Calculated properties

| Crystal | Symmetry | Case | expt. | Theory | Remark | Net moment [μB per atom] |
|---|---|---|---|---|---|---|
| Sr2SbVO6 | P4/mmm | - | - | PBEsol | - | 0.15 |
| Mn₃Co₂PtGe₆ (manganese cobalt platinum germanide) | Cmmm | - | - | AM05 | - | 0.43 |
| ordered VS₁.₅Te₀.₅ | Imm2 | lattice parameters set to Mo₂S₃Te values | - | PBE+D3(BJ) | - | 0.25 |
| Ti₂TaCo₆Al₃ intermetallic | Pmm2 | (001) plane strained biaxially by +1.5% | - | LDA | - | 0.00 |
| Cr₃Se₄ (chromium selenide) | - | 2D sheet | - | PW91 | - | 1.42 |
| TiAuCu₂ intermetallic | P4/mmm | - | - | PBEsol | - | 0.12 |
| Ca2RuNbO6 | P4/mmm | - | - | PBE | - | 0.11 |
| NiP2SnSe6 | C2 | - | - | LDA | - | 0.16 |
| BrCoS | Pmmn | - | - | PBE | - | 0.00 |
| Fe2TaNbO8 | Imm2 | - | - | r²SCAN | - | 0.00 |
| double perovskite Ba₂CaO₆Os | - | - | - | PBEsol | - | 0.16 |
| FeSe | F-43m | - | - | rev-vdW-DF2 | not the ground state | 0.31 |
| Co₇Ni intermetallic | Pmm2 | (001) plane strained biaxially by +1.5% | - | PBEsol | - | 1.48 |
| CaMnSi (calcium manganese silicide) | P4/nmm | - | - | LDA | - | 0.62 |
| ErYAg6 | R-3m | - | - | PBEsol | - | 0.31 |
| Mn₃SnN (manganese tin nitride) | R-3m | (0001) plane strained biaxially by +0.8% | unstrained Mn3SnN (perovskite, Pm-3m): saturation moment per atom = 0.396 μB (ferromagnetic, per Mn atom) | PBE | - | 0.00 |
| L11 PtCo | R-3m | - | PtCo (tetragonal, P4/mmm): saturation moment per atom = 1.18 μB | LDA | not the ground state | 0.00 |
| Ca₂Ge₂MnO₈ | P4bm | - | - | PBE+U | - | 0.00 |
| GdGaO₃ (gadolinium gallium oxide) | Pnma | - | - | PBE+U | - | 1.40 |
| ordered FeSe₀.₅Te₀.₅ | P4mm | - | - | rev-vdW-DF2 | - | 0.87 |
| VO2 | P-3m1 | - | - | LDA | - | 0.33 |
| KMnH₃ (potassium manganese hydride) | Pm-3m | - | - | PW91 | - | 0.00 |
| HfV₃Se₈ (hafnium vanadium selenide) | P1 | lattice parameters set to HfZr₃Se₈ values | - | PBE | - | 0.26 |
| Ti₂MoFe intermetallic | P2/m | ε_[001] = -2%, uniaxial | - | PBE | - | 0.08 |
| Co₃GeRuSi₃ | R3 | - | - | PBE | - | 0.12 |
| BaMn₆CoO₁₂ (barium manganese cobalt oxide) | R-3 | - | - | PBE+U | - | 1.25 |
| Fe₂IP | R-3m | - | - | r²SCAN | - | 0.72 |
| MgCdCo2O4 | Pm | - | - | PBEsol | not the ground state | 0.76 |
| NiMn intermetallic | P4/mmm | ε_[001] = -0.75%, uniaxial | - | r²SCAN | - | 0.00 |
| MnFe₃B₄ (manganese iron boride) | Pm | (001) plane strained biaxially by +2% | - | PBE | - | 0.66 |
| Fe₂NiSi (iron nickel silicide) | F-43m | - | saturation moment per atom = 1.025 μB (inverse Heusler, Hg2CuTi type, SQUID magnetometry) | MS2 | - | 1.26 |
| hexagonal perovskite Cl₃NiRb | - | (0001) plane strained biaxially by -1.5% | - | PBE | - | 0.40 |